[PBE+D3(BJ)] Al3PAs2 [P3m1]: formation energy = -0.47 eV/atom
[GGA-PBE] ScGe2TaO6 [Fm-3m, #225], at 4.5 gigapascals (remark: doubtful): hole mass (harmonic mean over directions) = 1.592 m_e
[GGA-PBEsol] Rh5B4 [P6_3/mmc, #194], at 4 gigapascals: change in volume = -1.399 %
[GGA-PBEsol] SnGe2Te3 [Cm, #8]: formation energy = -0.15 eV/atom
[GGA-PBEsol] WP [P-6m2]: volume = 14.3 Å³/atom [measured: WP (Pnma): volume = 14.39 Å³/atom (diffraction)]
[GGA-PBE] GeSiC2 [P-4m2, #115], under biaxial strain of -2.25% in the (001) plane, other dimensions fixed: lowest optical phonon at the zone centre (negative if imaginary) = 282.6 cm⁻¹, mean electronic relative permittivity = 7.363
[PET-OMat-S (machine-learned potential)] CaMnFeP2 [I-4m2], +2% biaxial strain in the (001) plane: energy relative to the unstrained cell = 9.154 meV/atom, mean in-plane stress, positive in tension = 4.846 GPa
[PET-OMat-S (machine-learned potential)] GeSn5N8 [F-43m], +3% uniaxial strain along [001]: energy relative to the unstrained cell = 6.583 meV/atom, uniaxial stress, positive in tension = 5.504 GPa